Computed values

formula	space group	system	theory	remark	result	experiment
RbMgF<sub>3</sub>	Pm-3m, no. 221	in the unit cell of KMgF<sub>3</sub>	WC	-	Hill shear modulus 53.14 GPa; Hill-averaged Young's modulus 132.8 GPa; stiffness matrix element C11 156.1 GPa; stiffness matrix element C12 54.18 GPa; stiffness matrix element C44 54.64 GPa	-
anatase-type ZrO<sub>2</sub>	-	-	SevenNet-0 (machine-learned potential)	-	cell volume per atom 14.9 A^3/atom	ZrO2 (P21/c): volume 11.72 Å³/atom (diffraction)
SrAl<sub>2</sub>HfO<sub>6</sub>	R32, no. 155	-	MACE-MPA-0+D3(BJ) (machine-learned potential)	without LO-TO splitting	ω<sub>max</sub>(Γ) 799 cm^-1	-
Bi4O3Se3	-	sheet	PBE0@PBE	-	calculated electronic band gap 1.86 eV	-
strontium hafnium ruthenium oxide Sr2HfRuO6	C2/m	(001) biaxial strain, ε = +1.5%	PBEsol	-	density of electronic states g(E) within roughly 0.2 eV on either side of the Fermi level 0.279 states/eV per atom; spin polarization near the Fermi level -97.01 %; maximum local spin moment 1.064 Bohr magnetons; E<sub>strain</sub> 4.367 meV/atom; ⟨σ<sub>∥</sub>⟩ (tension positive) 3.813 GPa	-
MgCl<sub>2</sub>	P6<sub>3</sub>/mmc, no. 194	-	PBEsol	-	bulk modulus 37 GPa	-
K<sub>6</sub>Si<sub>2</sub>O<sub>7</sub>	P2<sub>1</sub>/c, no. 14	uniaxially strained by +1.6% along [010]	r2SCAN	-	distance from silicon to the furthest atom in its first coordination sphere 1.686 angstrom; mean ε<sub>trans</sub> -0.555 %	-
Hg<sub>6</sub>Si<sub>2</sub>O<sub>7</sub>	-	freestanding sheet, uniaxial strain of -2.4% parallel to the shortest primitive vector	PET-MAD-S 1.6 (machine-learned potential)	-	E<sub>strain</sub> 1.029 meV/atom; uniaxial stress (tension positive) -0.389 N/m	-